Simulation summary

Task: estimate the MACE-MPA-0 (machine-learned potential) result for InCuO in P-42m.
Answer: frequency of the lowest Γ-point optical mode (negative values denote imaginary frequencies) -26.06 cm-1

Task: estimate the DFT-PBEsol result for Sc5GaN6 in P-6m2, no. 187.
Answer: formation energy -1.68 eV/atom

Q: What does DFT-PBEsol give for In2Ga3As5 in R3m?
A: The mean atomic volume is 24.9 A^3/atom.

Q: What does PET-OMat-S (machine-learned potential) give for Cs4PtPdC4 in P-3m1 (remark: without LO-TO splitting)?
A: The ω_max(Γ) is 1804 cm-1.

Q: What does DFT (LDA) give for ZrTa3AlC5 in R3m, no. 160 (-2.25% uniaxial strain along [0001], other dimensions held)?
A: The mean nearest-neighbour (NN) spacing is 2.188 Å, the shortest Ta–X distance (X in the first shell) is 2.179 Å and the maximum first-shell Ta–neighbour separation r_max is 2.202 Å.

Task: estimate the DFT-PBE result for Ti2V2AlN3 in P6_3mc, no. 186 (at 4 GPa).
Answer: ΔV/V0 -1.834 %

Task: estimate the DFT (LDA) result for potassium bifluoride (KHF2) in I4/mcm, no. 140 (+1.5% uniaxial strain along [100], other dimensions held) (remark: without LO-TO splitting).
Answer: ω_max(Γ) 1742 cm-1
Measurements on unstrained KHF2 (I4/mcm) find a highest zone-centre phonon of 1450 cm⁻¹ (infrared absorption between 90 and 293 K).

Q: What does DFT-PBE give for indium antimonide (InSb)?
A: The mean atomic volume is 36.4 A^3/atom.
Experimentally, InSb (F-43m) has a volume of 33.85 Å³/atom (diffraction).

Q: What does HSEsol give for Ga2AlN3 in P3m1, no. 156 (+3% biaxial strain in the (0001) plane)?
A: The calculated band-gap energy is 3.16 eV.
In the lab, Ga2AlN3 (alloy, P63mc) shows a band gap of 4.09 eV (film, photoluminescence peak).

Q: What does WC give for Ba2ZrTiO6 in Fm-3m, no. 225 (-1.5% uniaxial strain along [110]) (remark: doubtful)?
A: The harmonic mean of the directional hole effective masses is 1.195 m₀.

Task: estimate the DFT-PBE result for GaAlO3 in Cm, no. 8 (-0.8% biaxial strain in the (001) plane).
Answer: harmonic mean of the directional hole effective masses 3.687 m₀, E_strained − E_unstrained 1.596 meV per atom and mean in-plane stress (negative in compression) -2.790 GPa

Task: estimate the PW91 result for zincblende SiGe.
Answer: G_VRH 54.93 GPa, Young's modulus (Voigt–Reuss–Hill average) 132.2 GPa, elastic constant C11 129.3 GPa, elastic constant C12 46.62 GPa and elastic constant C44 66.44 GPa

Q: What does MACE-MPA-0 (machine-learned potential) give for Zn2SSe in P-4m2, no. 115?
A: The mean atomic volume is 21.9 A^3/atom.

Task: estimate the DFT-PBE result for CuAlO2 in P4mm (remark: doubtful; without LO-TO splitting).
Answer: ω_max(Γ) 827 cm-1
Experiment gives CuAlO2 (delafossite, R-3m) a highest zone-centre phonon of 767 cm⁻¹ (powder, Raman spectroscopy).

Q: What does DFT-PBE give for Zr5Al2C3 in R-3m, no. 166?
A: The electronic density of states near the Fermi level (within about 0.2 eV) is 0.305 states/eV per atom.

Task: estimate the optB88-vdW result for SnTiO2S in Pmm2 (remark: doubtful: it relaxed to a cell whose proportions differ from the given one's by over 8%).
Answer: formation energy -2.04 eV/atom